| Formula | Space group | experiment | Method | Average volume per atom [A^3/atom] |
|---|---|---|---|---|
| KZn4(BO3)3 | P2/c | volume 12.70 Å³/atom (diffraction) | revTPSS | 13.1 |